Hg2Cd2TeSe3 (011) surface (space group C2) / r2SCAN+rVV10 / γ_surf 0.3 J/m2
V6O13 (space group C2/m) / DFT (r2SCAN) / mean atomic volume 11 Å³/atom [experiment: volume 11.49 Å³/atom (diffraction)]
Cs2TiTeS2 (space group Cmcm) / hybrid DFT (HSE06) / calculated VBM–CBM gap 1.8 eV
MgPt2Al2 (space group P-3m1) / DFT (r2SCAN) / bulk modulus B0 137 GPa
HfSn3O8 (space group P2) / r2SCAN+rVV10 / mean atomic volume 12 Å³/atom
Mg3ScN3 (space group P63/mmc) / hybrid DFT (HSE06) / calculated smallest valence-to-conduction band separation at the same k-point 3.49 eV
SnGeSe2 (space group Pmc21), (012) surface / r2SCAN+rVV10 / γ_surf 0.4 J/m2
CaFe4Si2 (space group P42/mnm) / DFT (r2SCAN) / shear modulus of elasticity 52 GPa / Young modulus 134 GPa